{"compound": "trigonal LiCsSO", "space_group": "P3m1", "method": "SevenNet-0 (machine-learned potential)", "lowest ω_opt(Γ) (< 0 if imaginary) [cm⁻¹]": -79.93}
{"compound": "orthorhombic Co₂Ir", "space_group": "Immm", "system": "+1.5% biaxial strain in the (010) plane", "method": "DFT (PBE)", "average volume per atom [Å³/atom]": 12}
{"compound": "tetragonal Ni₂SrGe₂", "space_group": "I4/mmm", "system": "at 3 GPa", "method": "AM05", "average volume per atom [Å³/atom]": 17}
{"compound": "trigonal PdCuAgCo", "space_group": "P3m1", "system": "+2.4% biaxial strain in the (0001) plane", "method": "SevenNet-l3i5 (machine-learned potential)", "strain energy [meV/atom]": 10.78, "average in-plane normal stress (+ tensile, − compressive) [GPa]": 4.391}
{"compound": "trigonal V₂Nb₃Ta₃N₈", "space_group": "P3m1", "system": "-3% uniaxial strain along [11-20]", "method": "MACE-MPA-0 (machine-learned potential)", "average volume per atom [Å³/atom]": 10}
{"compound": "tetragonal InScY₂N₄", "space_group": "I4/mmm", "method": "DFT (PBE)", "conduction-band effective mass [m_0]": 0.12}
{"compound": "ZrSnO4", "space_group": "Pc", "method": "GW (G₀W₀@PBE)", "calculated E_g [eV]": 4.6}
{"compound": "hexagonal barium cobaltite", "system": "+2% biaxial strain in the (0001) plane, other dimensions held", "method": "PET-OMat-S (machine-learned potential)", "strain energy [meV/atom]": 6.967, "average in-plane normal stress (+ tensile, − compressive) [GPa]": 4.013}
{"compound": "tetragonal NiPt₂Fe", "space_group": "P4/mmm", "method": "PET-OMat-S (machine-learned potential)", "formation energy from the elements [eV atom⁻¹]": -0.2}
{"compound": "tetragonal ordered Mg₀.₅Zn₀.₅F₂", "space_group": "P4̄2₁m", "system": "+3% biaxial strain in the (001) plane", "method": "PET-OMat-S (machine-learned potential)", "average volume per atom [Å³/atom]": 12}
{"compound": "rhombohedral PdCo₃Si₄", "space_group": "R3", "system": "at 4 GPa", "method": "DFT (PBEsol)", "change in cell volume [%]": -1.702}
{"compound": "orthorhombic Co₂PdB", "space_group": "Pnma", "method": "DFT (PBEsol)", "density of states within about 0.4 eV of the Fermi energy [states/eV per atom]": 0.981, "spin polarisation near the Fermi level [%]": -57.24, "highest spin magnetic moment among all atomic sites [Bohr magnetons]": 1.198}
{"compound": "tetragonal CZTS", "space_group": "I4̄", "method": "DFT (PBEsol)", "remark": "doubtful: the gap is so narrow that the bands may be crossed or inverted", "calculated minimum direct energy gap [eV]": 0.143}
{"compound": "Ti2N2O", "space_group": "Cmc21", "system": "+0.75% biaxial strain in the (010) plane", "method": "DFT (PBEsol)", "d_max from O to its first coordination shell [Å]": 1.816, "strain perpendicular to the (010) plane [%]": -1.151}
{"compound": "orthorhombic Re₃V", "space_group": "Cmmm", "measured": "Re3V (phase not stated): band gap 0 eV (a metal, no gap)", "method": "DFT (PBEsol)", "calculated E_g [eV]": 0.0}
{"compound": "orthorhombic Zr₂SnBaO₆", "space_group": "Pmm2", "system": "-0.5% biaxial strain in the (001) plane", "method": "PET-MAD-S 1.6 (machine-learned potential)", "strain energy [meV/atom]": 0.594, "average in-plane normal stress (+ tensile, − compressive) [GPa]": -1.245}
{"compound": "monoclinic Pb₂Si₂CGe₃", "space_group": "Pm", "method": "DFT (r2SCAN)", "mean first-shell distance at the Pb site [Å]": 2.377}
{"compound": "orthorhombic Hf₂Ba₂O₅S", "space_group": "Pmmm", "method": "MACE-MPA-0 (machine-learned potential)", "average volume per atom [Å³/atom]": 17}
{"compound": "Pb3CdSn2Te6", "space_group": "Amm2", "system": "-3% biaxial strain in the (100) plane", "method": "MACE-MPA-0 (machine-learned potential)", "average volume per atom [Å³/atom]": 32}
{"compound": "monoclinic NbScLi₄N₄", "space_group": "P2/m", "method": "PET-OMat-S (machine-learned potential)", "lowest ω_opt(Γ) (< 0 if imaginary) [cm⁻¹]": -181.5}
{"compound": "SrZn2N2", "space_group": "P-3m1", "measured": "band gap 1.6 eV (powder)", "method": "DFT (PBEsol)", "calculated E_g [eV]": 0.6}
{"compound": "tetragonal AlAuS₂", "space_group": "P4/mmm", "system": "+1% biaxial strain in the (010) plane", "method": "rev-vdW-DF2", "c lattice constant [Å]": 5.167, "ρ_calc [g cm⁻³]": 6.769, "mean nearest-neighbour distance [Å]": 2.584, "minimum first-shell coordination distance d_min of Au [Å]": 2.584, "d_max from Au to its first coordination shell [Å]": 2.615, "strain perpendicular to the (010) plane [%]": -0.997}
{"compound": "cubic SnAuNi₂", "space_group": "Fm3̄m", "method": "DFT (r2SCAN)", "formation energy from the elements [eV atom⁻¹]": -0.1}
{"compound": "LiPO2", "space_group": "P3m1", "method": "DFT-LDA", "conduction-band effective mass [m_0]": 1.13}